DFT results

Task: estimate the r2SCAN+SOC result for BaPdP (space group P63/mmc).
Answer: DOS within ~0.2 eV of EF 0.603 states/eV per atom

Q: What does r2SCAN give for a neutral vacant rhodium site (Va_Rh) in TiRh₂Al₈ (space group Immm) (33-atom cell)?
A: The DOS within ~0.4 eV of EF is 0.332 states/eV per atom.

Q: What does PBEsol give for BeCdSnSiP₄ (space group I4̄)?
A: The conduction-band effective mass is 0.29 mₑ.

Q: What does PBEsol give for the (0 1 0) surface plane of Tl₂HfSe₃ (space group P2₁/m) (4.0 Å film)?
A: The E_vac − E_CBM is 3.7 eV.

Q: What does PBEsol give for La₃Zn₂Sn₂ (space group Immm)?
A: The DOS within ~0.2 eV of EF is 0.903 states/eV per atom, the modulus of rigidity (Hill average) is 27.63 GPa, the isotropic Young's modulus in the Voigt–Reuss–Hill (VRH) scheme is 71.66 GPa, the ν_VRH is 0.297, the longitudinal wave velocity of the polycrystalline aggregate is 3.752 km/s and the transverse wave speed cT in a polycrystalline solid is 2.017 km/s.

Q: What does HISS give for the (0 1 0) surface plane of Rb₂CaZn₂Se₄ (space group C2/m) (4.1 Å film) (remark: doubtful: it includes the strain energy of another functional's geometry)?
A: The specific surface energy is 0.3 J/m2.

Q: What does r2SCAN give for O substituting for P in CaCu4P2 (space group R-3m) (1 in 8)?
A: The DOS within ~0.4 eV of EF is 0.197 states/eV per atom.

Task: estimate the r2SCAN result for the (1 0 0) surface plane of YSc₄N₅ (space group C2/m) (13.9 Å film).
Answer: mean nearest-neighbour distance 2.156 Å, distance between the top and bottom atomic planes of the slab 12.61 Å and smallest interatomic separation 2.015 Å

Q: What does r2SCAN give for Zr₈C₅N (space group Immm)?
A: The ΔEf is -1.1 eV per atom.

Q: What does r2SCAN give for a (110) thin film of La₂AgCu (about 8 Å thick, with Au for the outermost Ag) (remark: doubtful)?
A: The DOS within ~0.2 eV of EF is 0.941 states/eV per atom.

Task: estimate the HSE06 result for CrWCN (space group P3m1).
Answer: DOS within ~0.4 eV of EF 0.401 states/eV per atom

Task: estimate the rev-vdW-DF2 result for GeBi2Te4 (space group C2/m).
Answer: average volume per atom 33 Å³/atom
As measured, GeBi2Te4 (R-3m) has a volume of 29.61 Å³/atom (diffraction).

Task: estimate the PBEsol result for Li₂CaPbCl₆ (space group R3).
Answer: theoretical largest eigenvalue gap in the neighborhood of the Fermi level 4.008 eV and theoretical energy of the lowest unoccupied state relative to the highest occupied state 4.008 eV

Q: What does r2SCAN give for HfNbSn (space group I4/mmm)?
A: The unit cell dimension a is 4.053 Å, the lattice constant c is 15.26 Å, the theoretical density is 10.34 g cm⁻³, the mean nearest-neighbour distance is 2.890 Å and the smallest interatomic separation is 2.866 Å.

Q: What does MS-B86bl give for TiRu2Ni3Al4 (space group P4mm)?
A: The DOS within ~0.2 eV of EF is 0.515 states/eV per atom.

Task: estimate the HSE06 result for fluorine-site oxygen (O_F) in LaSF (space group P6̄m2) (1 in 18).
Answer: theoretical largest eigenvalue gap in the neighborhood of the Fermi level 2.555 eV
In experiments on undoped LaSF (tetragonal, PbFCl type, P4/nmm), the optical gap is 3.0 eV (diffuse reflectance).